crystal	space group	theory	result	experimental value
Ni₄O₈Sr	R3̄m	r²SCAN+U shifted to the HSE06 gap	refractive index at long wavelengths 2.42; electronic permittivity 5.88; refractive index at 589 nm 2.73; birefringence at long wavelengths 0.461; birefringence at 589 nm 0.684; onset of direct absorption at 1 per μm 2.03 eV	-
Cr₃Ir₄Rh	I4/mmm	DFT (r2SCAN)	states at the Fermi level per eV per atom of its element (Cr 3d) 0.72; states at the Fermi level per eV per atom of its element (Rh 4d) 0.56; states at the Fermi level per eV per atom of its element (Ir 5d) 0.61	-
cesium aluminate	Fd3̄m	DFT (r2SCAN)	electron density of states mass 0.36 m_e; effective density of conduction states at 300 K 5.3e+18 per cm³; distance to the next conduction band 1.01 eV; hole mass 2.0 m_e; hole density of states mass 10 m_e; effective density of valence states at 300 K 8.3e+20 per cm³	-
manganese aluminum boride	P4/mbm	DFT (r2SCAN)	volume 8.8 Å³/atom	Mn2AlB2 (Cmmm): volume 9.35 Å³/atom (diffraction)
AtBiCdO₂	P2₁/m	r²SCAN+rVV10	energy above hull 7 meV/atom; density 8.27 g/cm³; formation energy with spin-orbit coupling -1.002 eV/atom	-
H₂IRb₃	P3̄m1	r²SCAN+rVV10	calculated band gap 3.60 eV	-
Al₄La₃Sn₂	P6̄2m	DFT (r2SCAN)	states at the Fermi level 0.26 per eV per atom	-
Li2SmErSe4	P2/m	DFT (r2SCAN)	electron effective mass 0.48 m_e	-